First-principles data

| Formula | Symmetry | observed | Theory | Volume [Å³/atom] |
|---|---|---|---|---|
| LaPd2H2 | P6/mmm | - | r²SCAN | 14 |
| BaCuTeF | P4/nmm | - | r2SCAN+rVV10 | 23 |
| Ca3SiO | Pnma | volume 20.98 Å³/atom (diffraction) | r2SCAN+rVV10 | 21 |
| Ni2CrSbO6 | R3 | - | r2SCAN+U | 10 |
| NaIrS | P213 | - | r²SCAN | 19 |
| ScNi4As2 | P42/mnm | - | GGA-PBE | 14 |
| TlI3 | C2/m | - | r²SCAN | 45 |
| PdPtZn2 | P4/mmm | - | GGA-PBEsol | 14 |
| NaCa2N | P-3m1 | - | r²SCAN | 27 |
| BaSbTe2F | Pmn21 | - | r2SCAN+rVV10 | 31 |
| Ac3CuGeO7 | P63 | - | r²SCAN | 15 |
| GeSb2I2 | R-3m | - | r2SCAN+rVV10 | 36 |
| NaAuIn2 | Cmcm | - | r2SCAN+rVV10 | 23 |
| Li8Ba | P-3m1 | - | r²SCAN | 27 |
| PoTe | Fm-3m | - | r²SCAN | 35 |
| Ge7Se6Br2 | R3m | - | r2SCAN+rVV10 | 26 |
| MgIr4Al3 | P4/mmm | - | GGA-PBEsol | 14 |
| CaPdSn | F-43m | - | r²SCAN | 25 |
| NaAlSi2O6 | P43212 | NaAlSi2O6 (C2/c): volume 10.04 Å³/atom (232 K, diffraction) | r²SCAN | 13 |
| Li2ZrF6 | C2/c | Li2ZrF6 (P-31m): volume 11.09 Å³/atom (diffraction) | r²SCAN | 11 |
| NaSb3O4I2 | P1 | - | r²SCAN | 23 |
| CsCdAsO4 | Cc | - | r²SCAN | 20 |
| SrPtN | P42/mmc | - | rev-vdW-DF2 | 19 |
| TiCu4Ag | F-43m | - | GGA-PBE | 14 |
| Rb3TlF6 | P21/c | Rb3TlF6 (I4/mmm): volume 20.11 Å³/atom (diffraction) | r²SCAN | 21 |
| BaCu2Sb2 | I4/mmm | - | r2SCAN+rVV10 | 24 |
| KNa2BP2 | P21/c | - | r2SCAN+rVV10 | 24 |
| BN | R3m | BN (F-43m): volume 5.91 Å³/atom (diffraction) | GGA-PBE | 12 |
| GaS | C2/m | GaS (P63/mmc): volume 21.57 Å³/atom (diffraction) | r2SCAN+rVV10 | 22 |
| KNaNb2O6 | Cm | - | r²SCAN | 13 |
| SrPd2Al3 | P6/mmm | - | r²SCAN | 19 |
| alpha-glycine (C2H5O2N) | P21/c | volume 7.58 Å³/atom (23 K, diffraction) | r2SCAN+D4 | 7 |